LiZn4As3 in R-3m | DFT-PBE | net magnetization 0.0 μ_B/atom
BiTaO4 in Cmc21 | DFT-r2SCAN | ρ 9.04 g/cm3 | atomization energy per atom 6.01 eV atom⁻¹; vs experimental value: BiTaO4 (phase not stated): density 9.149 g/cm³ (from XRD lattice parameters)
CoCu2Be2 in P4/mmm | DFT-r2SCAN | net magnetization 0.0 μ_B/atom
Pt4Se3Cl2 in Pmmm | DFT-HSE06 | calculated direct band gap 1.38 eV
KCuGaF6 in P4/nmm | DFT-r2SCAN | formation energy from the elements -2.6 eV atom⁻¹
Be5Ga4B6S20 in I-4 | HSEsol | calculated VBM–CBM gap 3.4 eV
BiFeO3 in P213 | r2SCAN+U | compression modulus 100 GPa; vs experimental value: BiFeO3 (R3c): bulk modulus 100 GPa (powder, synchrotron XRD in a diamond anvil cell at room temperature)
ReBrCl3 in Immm | r2SCAN+rVV10 | ρ 5.22 g/cm3 | formation energy with respect to competing phases 4 meV/atom | atomization energy per atom 3.45 eV atom⁻¹
Cu2Fe2TeS3 in C2 | DFT-r2SCAN | site magnetic moment (max.) 3.33 Bohr magnetons | volume magnetization μ_0M 0.00 T | ferromagnetic stabilization energy relative to the lowest competing magnetic order -352 meV per magnetic atom
Rb2ZnO2 in I4/mmm | DFT-PBE | net magnetization 0.0 μ_B/atom
SrAg3Al2 in P6/mmm | DFT-r2SCAN | cell volume per atom 21 Å³/atom
Fe7Ir in Im-3m | DFT-r2SCAN | cell volume per atom 12 Å³/atom